Formula & Space group & System & Theory & Result & expt. \\
\hline
Pd2AsSe3 & P21, monoclinic & - & r²SCAN & formation energy -0.33 eV/atom & - \\
SrCaZnIn7 & P4mm, tetragonal & - & r²SCAN & volume 26.9 Å³/atom & - \\
SrPuO4 & C2/m & - & r²SCAN & bulk modulus 134 GPa & - \\
Tl3Bi2Se5 & C2/m, monoclinic & - & r2SCAN+rVV10 & formation energy -0.44 eV/atom & - \\
YBiS3 & Pnma, orthorhombic & - & r2SCAN+rVV10 & volume 23.1 Å³/atom & - \\
CoFe4AlO8 & R3m & - & r2SCAN+U & net magnetic moment 1.14 μB/atom & - \\
Cs3LiPb4 & Cmcm, orthorhombic & - & GGA-PBE & calculated band gap 0.52 eV & - \\
D03 Fe3Ga & Fm-3m & - & r²SCAN & formation energy -0.06 eV/atom & - \\
VCl2 & Pnnm, orthorhombic & - & r2SCAN+rVV10 & volume 20.4 Å³/atom & - \\
U2Hf & P6/mmm, hexagonal & - & r²SCAN & density 17.56 g/cm³; cohesive energy 5.68 eV/atom; states at Fermi level 1.341 per eV per atom & - \\
NbVNi2B2 & P21/m, monoclinic & - & r²SCAN & shear modulus 172 GPa; Young's modulus 426 GPa & - \\
TlGeBr3 & Pna21 & - & r2SCAN+rVV10 & formation energy -0.74 eV/atom & - \\
Fe3B2 & Pnma & - & GGA-PBE & largest atomic moment 1.95 μB; magnetisation 1.13 T; size of the spin polarisation at Fermi level 25 %; lead of parallel spins over the best other order 38 meV per magnetic atom & - \\
CsBeSbSe3 & Cmc21, orthorhombic & - & r2SCAN+rVV10 & density 4.84 g/cm³; energy above competing phases 54 meV/atom; cohesive energy 3.42 eV/atom & - \\
Heusler LuPd2Pb & Fm-3m, cubic & - & r²SCAN & volume 19.4 Å³/atom & - \\
Cr4CoGaGe2 & I4/mcm & double counting: fixed, kelvin: 600 & PBEsol+DMFT at 600 K with a fixed double counting, paramagnetic & paramagnet's gap by DMFT 0.0 eV; paramagnet's largest lasting local moment along one axis by DMFT 2.5 μB; largest instantaneous local moment along one axis by DMFT 3.10 μB & - \\
K5AgBi2 & R-3m, rhombohedral & - & r2SCAN+rVV10 & net magnetic moment 0.00 μB/atom & - \\
La2MnRhO6 & P21/c, monoclinic & - & GGA-PBE & density 7.09 g/cm³; energy above competing phases 30 meV/atom; cohesive energy 6.04 eV/atom; states at Fermi level 0.24 per eV per atom & - \\
ReNF & P21/c, monoclinic & - & r²SCAN & calculated band gap 0.00 eV & - \\
Cs3PS4 & I-43m, cubic & - & r2SCAN+rVV10 & net magnetic moment 0.00 μB/atom & - \\
CsHgBr3 & P63/mmc & - & r²SCAN & calculated least direct gap 2.16 eV & CsHgBr3 (trigonal noncentrosymmetric, P32): band gap 3.0 eV (powder, UV-vis diffuse reflectance) \\
Co2ZnGa2 & C2/m & - & r²SCAN & net magnetic moment 0.00 μB/atom & - \\
KTaSe2 & P63/mmc, hexagonal & - & r²SCAN & density 6.94 g/cm³; cohesive energy 4.55 eV/atom & - \\
ZnAl2Te4 & Cmc21, orthorhombic & - & r²SCAN & formation energy -0.57 eV/atom & - \\
Li2BaTiO4 & Ama2, orthorhombic & - & DD-r2SCANH with spin-orbit coupling & excess of the least direct gap over the band gap by DD-r2SCANH 0.02 eV & - \\
TlY2Cl7 & P1 & - & HSE & net magnetic moment 0.00 μB/atom & - \\
WSb2O6 & Pc, monoclinic & - & r2SCAN+D4 & density 6.89 g/cm³; energy above competing phases -30 meV/atom & WSb2O6 (tungstibite, P21212): density 6.9 g/cm³ (single crystal) \\
Rb2NiMnCl6 & P4/mmm, tetragonal & - & r2SCANh & volume 24.1 Å³/atom & - \\
ScAlN2 & P3m1, trigonal & - & HSE & calculated least direct gap 4.58 eV & - \\
KNiCrF6 & P4mm & - & r2SCAN+U & formation energy -2.78 eV/atom & - \\
BeCO3 & C2221 & - & r2SCAN0 & volume 9.4 Å³/atom & - \\
RhPd8Pb & P4/m, tetragonal & - & GGA-PBE & volume 15.9 Å³/atom & - \\